Simulation summary

With HSE06@PBE, we obtain for Ag2SnCSiO7 (P21/m, monoclinic) a computed energy band gap of 3.44 eV.
Calculations on ordered Zr0.5Ti0.5O2 (Pmn21, orthorhombic) (under biaxial strain of -1% in the (001) plane) with PBEsol yield an atomic volume of 18.7 Å3/atom.
With optB88-vdW, we obtain for Fe4RhCo3 (P4/mmm, tetragonal) (under biaxial strain of -3.6% in the (001) plane) a net magnetization of 2.12 μB per atom.
With PBE+D3(BJ), we obtain for ZrSSe (P3m1, trigonal) an E_f of -1.52 eV per atom.
Calculations on ordered InP0.5Sb0.5 (R3m, rhombohedral) (same cell size and shape as In2PAs) with PBEsol yield a ⟨dNN⟩ of 2.531 angstrom and an average nearest-neighbor distance at the 4-coordinate Sb site of 2.679 angstrom.
With PBEsol, we obtain for Ge5HfN8 (Pm) an average nearest-neighbor distance at the 4-coordinate Hf site of 2.003 angstrom.
Calculations on ordered Hf0.5Zr0.5N (P4/mmm, tetragonal) with PET-OMat-S (machine-learned potential) yield a polycrystalline shear modulus in the Voigt-Reuss-Hill approximation of 131.7 GPa, a Hill-averaged Young's modulus of 335.4 GPa, an elastic tensor component C11 of 413.2 GPa, an elastic tensor component C12 of 208.8 GPa, an elastic tensor component C13 of 118.7 GPa and an elastic tensor component C33 of 503.5 GPa.
With MACE-MPA-0 (machine-learned potential), we obtain for ordered Ge0.125Si0.875 (P-43m, cubic) (uniaxial [111] strain of +2%, laterally clamped) a min. optical phonon freq. at Γ (imag. as negative) of 131.9 cm⁻¹.
With WC+SOC, we obtain for PdNiGe2 (P21/m, monoclinic) (under biaxial strain of +1% in the (001) plane) a DOS near EF (about ±0.2 eV) of 0.362 states/eV per atom.
With r2SCAN+D3(BJ), we obtain for W4S5Se3 (Cm) (Cm order with 35% unlike pairs) an energy measured from that of the Cm ordering with an unlike-pair fraction of 50% of 6.103 meV atom⁻¹.
With PBE, we obtain for Zn3O2Se (Imm2, orthorhombic) an E_f of -1.08 eV per atom.
Measurements on ZnO (P63mc) find a volume of 11.90 Å³/atom (293 K, diffraction). Calculations on ZnO (zinc monoxide) with PBE yield an atomic volume of 12.4 Å3/atom.
Calculations on MnCo (Pm-3m, cubic) (under biaxial strain of +1.5% in the (111) plane) with SCAN yield a net magnetization of 2.08 μB per atom.
With r2SCAN, we obtain for BaO2 (barium dioxide) (Pnma, orthorhombic) (at 1.5 GPa) (remark: doubtful) a hole effective mass (harmonic mean over directions) of 2.488 m₀.
Calculations on tetragonal PbTiO3 (P4mm) with revTPSS (remark: doubtful: the result may have an error that comes from the set-up or the analysis) yield an effective mass of electrons of 0.80 m₀.
With PBE, we obtain for K2PtC2 (P-3m1) (-2% biaxial strain in the (0001) plane) an effective mass of electrons of 0.27 m₀.